Calculated properties

Within r²SCAN+rVV10, As1 Rh1 Se1 (Pbca) is found to have a net spin moment of 0.00 μB/atom.
The (101̄4) face of Li2 O9 Ti4 (P3̄c1) was studied in DFT-r2SCAN, where its specific surface energy equals 0.99 J/m².
wurtzite gallium phosphide was studied in ensemble Monte Carlo (on r²SCAN's valleys corrected by HSE06), where its electron drift velocity at 20 kV/cm equals 0.67 10⁷ cm/s.
Within DFT-r2SCAN, Ag3 As11 (Cm) is found to have a ρ of 5.43 g/cm^3, a decomposition energy (negative if stable) of 162 meV atom⁻¹, an energy of cohesion of 2.71 eV atom⁻¹ and a density of states at the Fermi level of 0.23 per eV per atom.
N2 Sc1 Ti1 (I4₁/amd) was studied in DFT-r2SCAN, where its atomic volume equals 10.3 Å³/atom.
Ba1 C1 (I4₁/amd) was studied in DFT-r2SCAN, where its maximum local moment m_max equals 0.08 μB, its volume magnetization μ0M equals 0.13 T and its abs((N_↑ − N_↓)/(N_↑ + N_↓)) at EF equals 8 %.
Within DFT-HSE06, CdSiAs2 (P-42c) is found to have a calculated direct gap Eg^dir of 0.62 eV. In the lab, CdSiAs2 (chalcopyrite, I-42d) shows a band gap of 1.51 eV.
Within strained cells' levels (r²SCAN, without spin-orbit coupling), Bi3 Te6 Y1 (R3̄m) (temperature: 900, bands: hse06, carriers: holes, doping: 19) is found to have a DP constant for holes of 2.5 eV.
Within DFT-r2SCAN, the (110) face of B1 Dy2 Pb1 Y1 (P4/mmm) is found to have a vacuum work function of 2.43 eV.
Ca5 Li1 Mg9 P9 S1 (P3m1) (gap: G0W0, wavelength: 589, thickness: 500) was studied in DFT-r2SCAN, where its calculated Kane energy at the minimum direct band gap equals 0.00 eV.
Within DFT-r2SCAN, MgPdAs (I4/mmm) is found to have a net spin moment of 0.00 μB/atom.
Cs1 I5 Pb2 (Cmmm) was studied in DFT-HSE06, where its calculated Eg equals 2.14 eV.
Cs2 Se4 Si1 Sr1 (P2₁/c) was studied in DFT-r2SCAN, where its net spin moment equals 0.00 μB/atom.
Within DFT-r2SCAN, the (100) face of Al2 Cs1 F1 I6 (Pa3̄) is found to have a specific surface energy of 0.02 J/m².
Cl3 N1 Sc3 (I4₁32) was studied in DFT-r2SCAN, where its rms Fermi velocity equals 2.03 10⁵ m/s, its a-axis plasma energy ħω_p equals 2.06 eV, its ħω_p,b equals 2.06 eV and its intraband plasma frequency for c-axis polarisation equals 2.06 eV.
Al2 Cu3 Ga1 O6 (P3̄m1) was studied in DFT-r2SCAN, where its shear modulus μ equals 80 GPa and its Young's modulus equals 209 GPa.
Within DFT-PBEsol, Al1 B8 Cr8 Si3 (Immm) is found to have a bulk modulus B of 276 GPa.
LiMgPdSn-type TiFeCoAl was studied in DFT-HSE06, where its calculated Eg equals 1.45 eV.
Within DFT-r2SCAN, FeNi8 (C2/m) is found to have a maximum local moment m_max of 3.11 μB, a volume magnetization μ0M of 1.06 T, an abs((N_↑ − N_↓)/(N_↑ + N_↓)) at EF of 65 % and an energy by which FM order is favored over the best competing order of 49 meV per magnetic atom.
ordered Mg₀.₂₅Zn₀.₇₅S (P4̄3m) was studied in DFT-r2SCAN, where its atomic volume equals 20.3 Å³/atom.
Lu2Cu4O5 (P21/m) was studied in DFT-HSE06, where its calculated direct gap Eg^dir equals 2.07 eV and its calculated band gap including spin-orbit coupling equals 2.04 eV.
Within r²SCAN+U, CrO(OH) (chromium oxyhydroxide) (Pmn2₁) is found to have an atomic volume of 7.8 Å³/atom. Experiment gives it a volume of 7.70 Å³/atom (diffraction).
Within r²SCAN+U, Ca1 Fe1 O4 Y1 (Cmc2₁) is found to have a formation enthalpy of -2.92 eV atom⁻¹.
Al11 K1 O17 (P6₃/mmc) was studied in DFT-r2SCAN, where its static dielectric constant equals 7.8.
K2 N4 O3 (Pmc2₁) was studied in DFT-HSE06 (remark: relaxed again to a volume 9% larger than its try's), where its frequency of the most intense Raman mode above 50 cm⁻¹ calculated with HSE06 equals 146 cm-1, its Raman scattering efficiency of the strongest peak above 50 cm⁻¹ (HSE06) equals 198.6 10⁻⁹ per cm and steradian, its total Raman scattering efficiency above 50 cm⁻¹ (HSE06, LO modes excluded) equals 619.1 10⁻⁹ per cm and steradian, its fraction of the total integrated Raman intensity in the strongest peak (HSE06) equals 32 % and its highest Γ-point phonon frequency without LO–TO splitting (HSE06) equals 2175 cm-1.
Within DD-r²SCANH with spin-orbit coupling, perovskite-type rubidium niobate (Amm2) is found to have a calculated Eg of 4.52 eV.
Within DFT-HSE06, SrGeO3 (Pm-3m) is found to have a calculated direct gap Eg^dir of 2.80 eV, a ρ of 6.32 g/cm^3 and a decomposition energy (negative if stable) of 123 meV atom⁻¹. Experiment gives it a smallest direct gap of 3.5 eV (cubic perovskite). Experiment gives SrGeO3 (triclinic, P-1) a density of 4.47 g/cm³ (direct density measurement).
Within r²SCAN+U, O5 Ti1 W1 (P1̄) is found to have an atomic volume of 11.2 Å³/atom.
Within DFT-HSE06, ilmenite-type calcium stannate is found to have a calculated direct gap Eg^dir of 5.07 eV and a calculated band gap including spin-orbit coupling of 4.80 eV. As measured, it has a band gap of 4.4 eV (powder, optical absorption).
Within Boltzmann equation in PET-MAD, on a structure that the potential relaxed and DFT didn't, Ag₂GeO₃ (silver metagermanate) (P2₁2₁2₁) (temperature: 300) is found to have a directionally averaged lattice contribution to the thermal conductivity at 300 K (MLFF + BTE) of 1.35 W m⁻¹ K⁻¹, a largest eigenvalue of the κl tensor at 300 K (MLIP + BTE) of 1.55 W m⁻¹ K⁻¹, a min. principal κL (300 K, BTE, MLIP) of 1.18 W m⁻¹ K⁻¹, a ratio of maximum to minimum directional lattice thermal conductivity at 300 K from the Boltzmann transport equation with a machine learning interatomic potential of 1.31, an average isotopically pure lattice thermal conductivity at 300 K (BTE, machine-learning potential) of 1.35 W m⁻¹ K⁻¹ and an average phonon linewidth-to-frequency ratio at 300 K from the Boltzmann transport equation with a machine-learned interatomic potential of 4.41 %.
Within r²SCAN, of the electrons alone, at long wavelengths, AgCl (silver chloride) (P6₃/mmc) is found to have a Δn of 0.043 and an optical index n of 1.931. In the lab, AgCl (Fm-3m) shows a refractive index of 2.071 (at 589.3 nm).
Within DFT-r2SCAN, the (110) face of Cs₂SnO₃ (cesium stannate) (C2/m) is found to have a specific surface energy of 0.24 J/m².